compound & symmetry & functional & calculated smallest direct gap [eV] & experiment \\
\hline
wurtzite GaP & P63mc & PBE & 1.287 & GaP (P63mc): band gap = 2.19 eV (nanostructure, film, 10 K, photoluminescence excitation) \\